ε-SnCu3 (space group Pmmn); r²SCAN; dω/dP of the highest-frequency phonon: 3.9 cm-1/GPa; mode Grüneisen parameter γ of the highest optical phonon: 2.20; lowest mode Grüneisen parameter γi, excluding modes below 50 cm-1: 1.6; elastic bulk modulus: 123 GPa [experiment: bulk modulus = 113.8 GPa (ultrasonic pulse-echo)]